Calculated properties

Formula & Space group & System & Functional & Bulk modulus [GPa] & observed \\
\hline
InGaSb2 & P3m1 & - & GGA-PBEsol & 46 & - \\
Mg3Lu & Pm-3m & - & GGA-PBEsol & 43 & - \\
ordered Sn$_{0.5}$Si$_{0.5}$O$_2$ & Cmmm & - & rigid-ion Morse (force field) & 259 & - \\
wurtzite LaN & P63mc & - & r²SCAN & 89 & LaN (rocksalt (B1), Fm-3m): bulk modulus 135 GPa (powder, 300 K, high-pressure XRD) \\
Ga2AlAs2Bi & I-4m2 & - & PBE+D3 & 55 & - \\
CuAu-ordered copper indium sulfide & P-4m2 & at 2 GPa & PET-MAD-S 1.6 (machine-learned potential) & 81 & CuInS2 (I-42d) at ambient pressure: bulk modulus 75 GPa \\
Ni4GeSi3 & R3 & - & MACE-MPA-0 (machine-learned potential) & 174 & - \\
BeCd$_2$HgS$_4$ & Pm & - & GGA-PBE & 58 & - \\
ScInO$_3$ & R32 & - & SevenNet-l3i5 (machine-learned potential) & 163 & - \\
Mg4MnO5 & I4/mmm & - & MACE-MPA-0 (machine-learned potential) & 138 & - \\
ordered CuGa$_{0.5}$Al$_{0.5}$O$_2$ & P-3m1 & - & MACE-MPA-0+D3(BJ) (machine-learned potential) & 163 & - \\
ScGaAl2N4 & P4/mmm & - & r²SCAN & 241 & - \\